Simulation summary

* ScPS₄ (scandium thiophosphate), neutral vacancy on the sulfur sublattice (V_S) (site 2 of 4) in a sheet, cell size N_atoms = 36: HSE06 (remark: doubtful) CBM depth below vacuum 4.17 eV
* KTlCu₂Cl₄ in I222, #23, (0 1 0)-oriented surface, slab thickness = 7.4 Å: HSE06 (remark: doubtful: the cells may differ in a second way, such as a distortion that only some of them made, so their differences needn't come from the stated change) CBM depth below vacuum 2.99 eV
* Fe5GaAl4 in P4/mmm: PBEsol polycrystalline transverse sound velocity 4.033 km/s, Debye temperature from elastic constants 590.9 K
* NbCoP in Pnma, #62, (1 0 0)-oriented surface, slab thickness = 6.1 Å: r2SCAN mean distance to the closest neighbouring atom 2.286 Å, height difference between the highest and lowest nuclei in the film 5.583 Å, minimum interatomic distance 2.122 Å
* Mg₂MnI₆ in P3̄1m, #162: SCAN+rVV10 maximum local spin moment 4.472 μB
* Cu₃ZnAl₂ in Imma, #74, neutral zinc on the copper site (Zn_Cu) (14-fold site), 24-atom cell, μ_i = μ_i(pure element): r2SCAN energy of formation 0.93 eV
* alpha-cristobalite germania, palladium dopant on a germanium site (Pd_Ge), 1 out of 8: HSE06 computed largest eigenvalue gap in the neighborhood of the Fermi level 2.029 eV, computed highest occupied to lowest unoccupied eigenvalue gap 2.029 eV, net spin magnetization integrated over the cell 2 μB, maximum local spin moment 0.751 μB [lab value: undoped GeO2 (rutile, P42/mnm): band gap 4.68 eV]
* wolframite-type ScNbO4 in P2/c: HSE06 computed largest eigenvalue gap in the neighborhood of the Fermi level 5.130 eV, computed highest occupied to lowest unoccupied eigenvalue gap 5.130 eV [lab value: band gap 4.8 eV (monoclinic wolframite-type, powder, UV-vis diffuse reflectance)]
* B20 nickel monosilicide, lead dopant on a nickel site (Pb_Ni), x_Pb = 6.25%: TM near-Fermi-level density of states (DOS, window half-width ≈ 0.4 eV) 0.346 states/eV per atom
* TiMo₁₁ in Cmmm, #65: PBEsol V/N 15.3 Å3/atom
* Mg₃Cd₄S₄Se₃ in P1, #1: evGW0@r2SCAN computed largest eigenvalue gap in the neighborhood of the Fermi level 2.729 eV, computed highest occupied to lowest unoccupied eigenvalue gap 2.729 eV
* WVO4 in Pmn21, (010) surface, 9.4 Å film: HSE12s near-Fermi-level density of states (DOS, window half-width ≈ 0.2 eV) 0.264 states/eV per atom, DOS spin polarization near E_F 71.69 %, maximum local spin moment 1.610 μB